Calculated properties

* Cd3SCl4 in R3m, no. 160, start: r²SCAN: GW (G0W0@r²SCAN) calculated bandgap 3.40 eV
* Si3P2 in C2/m, no. 12: r2SCAN calculated bandgap 1.18 eV
* Ba2MgTeO6 in Fm-3m: r²SCAN+rVV10, averaged at 300 K average effective mass of holes 2.08 m0
* cubic K2Sn2O3: HSE06 calculated bandgap 1.85 eV
* ordered Zr0.75Ti0.25O2 in I-42m, no. 121: r2SCAN (remark: without LO-TO splitting) highest-frequency Γ mode without LO–TO splitting 747 cm-1
* LiPdH2 in R-3m, no. 166: phonons alone in r²SCAN, at 300 K electron mean free path λ at room temperature (r2SCAN) 59.9 nm
* NaY2AgS4 in P2/m, no. 10: r2SCAN calculated lowest direct bandgap 2.63 eV
* rock-salt ZrS in Fm-3m, no. 225: r²SCAN+rVV10 net spin moment 0.00 Bohr magnetons per atom
* Ga in P-3m1, no. 164: r²SCAN+rVV10 cell volume per atom 17.6 Å³ per atom [lab value: Ga (Cmcm): volume = 18.68 Å³/atom (257 K, diffraction)]
* AlVO4 in F-43m, no. 216: PBE0 net spin moment 0.00 Bohr magnetons per atom
* ordered Cs0.5Rb0.5C in Pnma, no. 62: r2SCAN frequency of the highest optical mode at q = 0 neglecting LO–TO splitting 1864 cm-1, differential Raman cross-section per unit volume of the most intense peak between 120 and 400 cm⁻¹ 139.2 10⁻⁹ per cm and steradian, Raman efficiency summed over all non-longitudinal modes between 120 and 400 cm⁻¹ 365.6 10⁻⁹ per cm and steradian, peak area of the strongest Raman mode in the 120–400 cm⁻¹ region normalized to the area of the entire spectrum 22 %
* SrCu in P63/mmc, no. 194, wavelength: 555, thickness: 10: PBEsol b* (yellowness/blueness) 16, C* value in CIELAB colour space 17, flat-surface solar absorptance 35 %, visible light transmission (VLT) at 10 nm film thickness 55 %, width of the spectral range with hyperbolic behavior 0.00 eV, polarization-dependent reflectance difference (555 nm) 15 points